Calculated properties

PtCuLa4Ba2O10 (#65) was studied in HSE06 hybrid DFT, where its computed least direct gap equals 3.35 eV.
Within HSE06 hybrid DFT, GaInMgTe4 (#82) is found to have a computed least direct gap of 2.15 eV, a computed band gap with spin-orbit coupling of 1.84 eV, a density of 5.00 g/cm³ and an energy above competing phases of 0 meV/atom.
SnSr2O4 (#138) was studied in HSE06 hybrid DFT, where its computed least direct gap equals 4.57 eV. Experiment gives SnSr2O4 (Cmce) an optical gap of 4.6 eV (roughly, at an unstated temperature, by optical absorption).
CrYO4 (#141) was studied in HSE06 hybrid DFT, where its computed least direct gap equals 2.31 eV and its density equals 4.33 g/cm³.
Within r²SCAN+rVV10, K2PbCl4 (Pbam) is found to have a computed least direct gap of 4.08 eV.
Within HSE06 hybrid DFT, V3O5 (#13) is found to have a computed least direct gap of 2.03 eV, a density of 4.73 g/cm³ and an energy above competing phases of -9 meV/atom. In the lab, V3O5 (P2/c) shows an optical gap of 0.62 eV (semiconducting low-temperature phase, single crystal, 296 K, direct-transition plot, approximate, reflectance) and a density of 4.73 g/cm³.
CaLiAs (#62) was studied in HSE06 hybrid DFT, where its computed least direct gap equals 1.83 eV, its computed band gap with spin-orbit coupling equals 1.77 eV, its density equals 3.29 g/cm³ and its energy above competing phases equals -81 meV/atom.
Ni3Hf3Sb4 (#220) was studied in HSE06+D3, where its computed least direct gap equals 1.06 eV, its density equals 11.37 g/cm³ and its energy above competing phases equals -60 meV/atom.